First-principles data

PET-OMat-S (machine-learned potential) gives Ag2B2SSe3 [C2] (C2 order with 33% unlike pairs) a heat of formation of -0.10 eV atom⁻¹. DFT-PBEsol gives TiZr3Rh4 [Pmmm, no. 47] a near-Fermi-level density of states (DOS, window half-width ≈ 0.2 eV) of 0.936 states/eV per atom. DFT-r2SCAN predicts that Y4HfN5 [I4/m, no. 87] has a heat of formation of -2.04 eV atom⁻¹. PET-OMat-S (machine-learned potential) gives BeGa2Te4 [I-4, no. 82] (+2% (001) biaxial strain) a strain-induced change in total energy of 4.070 meV/atom and a half-trace of the in-plane stress tensor (compression negative) of 1.065 GPa. DFT-r2SCAN predicts that In4AlP4Sb [Imm2, no. 44] (+3% biaxial (001) strain at constant perpendicular cell length) has an energy at which optical absorption first reaches 10 per micrometre of 2.013 eV, a 589 nm reflectivity of 34.58 %, a n at 589 nm of 3.770, a n at 193 nm of 1.164 and an optical extinction coefficient at a wavelength of 193 nm of 2.369. DFT (LDA) predicts that ScBiGa2O6 [P-3] has a calculated VBM–CBM gap of 2.31 eV. DFT-PBEsol predicts that Fe7Cr6 [R-3m, no. 166] (-1% (0001) biaxial strain) has a magnetic moment per atom of 0.22 μ_B/atom. HSEsol+SOC gives CaAg6Sb2 [P4/mmm, no. 123] a mean atomic volume of 21.0 A^3/atom. DFT-PBEsol predicts that ZrNbTi2V2Ru2 [P-4m2, no. 115] has a heat of formation of -0.24 eV atom⁻¹. DFT-PBEsol gives V3Ta5 [P4/mmm, no. 123] (+2% (001) biaxial strain) a mean atomic volume of 16.2 A^3/atom. MACE-MPA-0 (machine-learned potential) gives Ca3Al3Sn2TaO14 [P321] a G_H of 29.73 GPa, a Hill Young's modulus E_H of 80.55 GPa, an elastic stiffness c11 of 115.5 GPa, an elastic stiffness c12 of 75.95 GPa, an elastic stiffness c13 of 67.66 GPa and an elastic stiffness c33 of 195.0 GPa. DFT-PBEsol predicts that Nb3Mn2Ag [P4/mmm, no. 123] has a calculated VBM–CBM gap of 0.00 eV. PET-OMat-S (machine-learned potential) predicts that Zr2CoNiSi2 [C2/m, no. 12] has a lowest optical phonon frequency at Γ (imaginary shown as negative) of 154.7 cm^-1. PET-MAD-S 1.6 (machine-learned potential) gives BeHgGe2P4 [Ama2, no. 40] a mean atomic volume of 19.9 A^3/atom. DD-RSH-CAM gives monoclinic AlNbO4 (+3% [100]/[010] shear strain) a calculated smallest valence-to-conduction band gap at the same k-point of 7.082 eV. DFT-r2SCAN gives NbW2Al [P4/mmm] (P4/mmm order with 33% unlike pairs) a mean atomic volume of 16.2 A^3/atom. SevenNet-l3i5 (machine-learned potential) gives Na2Ga2SeTe3 [Fmm2, no. 42] (-2.4% (010) biaxial strain) a strain-induced change in total energy of 5.487 meV/atom and a half-trace of the in-plane stress tensor (compression negative) of -1.349 GPa. DFT-HSE06 gives CsLaCdTe3 [Cmcm, no. 63] (+1.5% uniaxial strain parallel to [100]) a calculated smallest valence-to-conduction band gap at the same k-point of 2.513 eV, a strain-induced change in total energy of 1.025 meV/atom and a tension-positive uniaxial stress of 0.559 GPa. EAM (force field) gives Mo7Al [Fm-3m, no. 225] (remark: without LO-TO splitting) a maximum zone-center phonon frequency (no LO-TO splitting) of 242 cm^-1. optB86b-vdW predicts that NaCl-type YSb (cell parameters taken from USb) has a near-Fermi-level density of states (DOS, window half-width ≈ 0.2 eV) of 0.144 states/eV per atom. PET-OMat-S+D3(BJ) (machine-learned potential) gives C8H5ClN4 [P-1, no. 2] a mean atomic volume of 11.2 A^3/atom. Experiment gives it a volume of 11.48 Å³/atom (187 K, diffraction). vdW-DF2 predicts that C16H2Br2F10N4 [P-1, no. 2] (2 GPa) has a hole conductivity effective mass (directional harmonic mean) of 2.591 m_0. PET-OMAD-S (machine-learned potential) predicts that Li2InGaSe4 [I-42m, no. 121] has a G_H of 10.72 GPa, a Hill Young's modulus E_H of 26.29 GPa, a ν_H of 0.226, a longitudinal wave speed c_L in a polycrystal of 2.577 km s⁻¹, an isotropic aggregate V_S of 1.532 km s⁻¹ and an elastic-constant Debye temperature T_D of 176.6 K. MACE-MPA-0 (machine-learned potential) gives Co3Ni [P63/mmc] (-2.4% uniaxial strain along [1-100]) a strain-induced change in total energy of 5.929 meV/atom and a tension-positive uniaxial stress of -7.314 GPa.